[DFT-r2SCAN] orthorhombic PtSi2 (space group #64): root-mean-square band velocity at E_F = 8.16 10⁵ m/s, ω_p (E ∥ a) = 5.16 eV, plasma frequency along the b axis = 3.96 eV, ħω_p,c = 4.35 eV
[DFT-r2SCAN] LiCa2Ga2N2F (space group I4/mmm): atomic volume = 15 Å³ per atom
[r2SCAN+U] rhombohedral Hg4Fe2In3Cr3O16 (space group #166), temperature: 300 (remark: without scattering by spins): maximum directional κ_L at 300 K from the r2SCAN+U phonon Boltzmann transport equation = 3.58 W/(m K), directionally averaged isotopically pure lattice thermal conductivity κ_lat at 300 K from the Boltzmann transport equation with r²SCAN+U = 3.39 W/(m K), lattice thermal conductivity along the a axis at 300 K from the Boltzmann transport equation with r2SCAN+U = 3.27 W/(m K), lattice thermal conductivity along the b axis at 300 K (BTE, r2SCAN+U) = 3.27 W/(m K), r²SCAN+U Boltzmann transport lattice thermal conductivity κ_lat along [001] at 300 K = 3.58 W/(m K)
[DFT-r2SCAN] KNa2Pb3Mg3In3Se12 (space group I222): ΔE_f = -1.0 eV per atom
[r2SCAN+D4] hexagonal W2Si3As3S4 (space group #174): atomic volume = 21 Å³ per atom
[DFT-r2SCAN] rhombohedral Ca2Cu9Zn8(11-20) surface (space group #166): surface energy = 1.2 J/m^2
[DFT-r2SCAN] trigonal LaNb7O19 (space group #150): atomic volume = 13 Å³ per atom; vs experimental value: volume = 12.58 Å³/atom (diffraction)
[revTPSS] trigonal RbK4Ba (space group #164): ΔE_f = 0.0 eV per atom
[r2SCAN+rVV10] rhombohedral AlGe8As (space group #160): incompressibility = 74 GPa
[r2SCAN+U] orthorhombic MgFe2PdO6(100) surface (space group #33): surface energy = 1.5 J/m^2
[DFT-r2SCAN] AuCu3-type ScIn3 (space group Pm-3m): net magnetization = 0.0 μB/atom
[DFT-r2SCAN] trigonal LiCaPO4 (lithium calcium phosphate) (space group #159), (10-10) surface (remark: perhaps lowered by a distortion): surface energy = 1.4 J/m^2